DFT results

[r2SCAN+rVV10] K2P4S11 (C2): net spin moment = 0.00 μB per atom
[DFT (r2SCAN)] Cu3Mn2Cl10 (C2/m): formation energy from the elements = -1.07 eV/atom
[DFT-PBE] CrSiS3 (Cmce): formation energy from the elements = -0.63 eV/atom
[PBE0] KIF6 (Fm-3m): formation energy from the elements = -1.91 eV/atom
[r2SCAN+rVV10] AlSCl (Iba2): formation energy from the elements = -1.51 eV/atom
[DFT (r2SCAN)] germanane (GeH) (P63mc): density = 3.31 g/cm^3, E_compound − E_competing phases = 98 meV per atom, cohesive energy = 3.01 eV/atom
[DFT (r2SCAN)] HgPtF6 (R-3m): formation energy from the elements = -1.53 eV/atom
[DFT (r2SCAN)] MgCoNi2B2 (P6222): net spin moment = 0.00 μB per atom
[r2SCAN+rVV10] Cr3TeBr7 (P3m1): density = 4.77 g/cm^3, E_compound − E_competing phases = 12 meV per atom, cohesive energy = 3.17 eV/atom
[evGW0] Li2ZnTiO4 (P21): calculated bandgap energy = 6.96 eV
[DFT (r2SCAN)] Cu3Fe5O9 (P31m): cell volume per atom = 11.1 Å³/atom
[r2SCAN+U] Rb2CrF6 (Fm-3m): cell volume per atom = 17.0 Å³/atom [measured: volume 17.20 Å³/atom (diffraction)]
[HSE06, on r2SCAN's cells] InBF4 (Pnma): dE_g/dP (HSE06) = -103.7 meV per GPa, band-gap deformation potential ∂E_g/∂ln V calculated with HSE06 = 1.89 eV
[DFT (r2SCAN)] LiSn2Te3 (P3112): formation energy from the elements = -0.46 eV/atom
[DFT-PBE] Cs2SeS2 (Cmc21): density = 3.64 g/cm^3, E_compound − E_competing phases = 0 meV per atom, cohesive energy = 2.87 eV/atom
[r2SCAN+U] Cs2Ba2V3F12 (P-3m1): maximum on-site magnetic moment = 2.23 μ_B, saturation magnetization = 0.00 T, energy change from FM to the most stable non-FM ordering = -75 meV per magnetic atom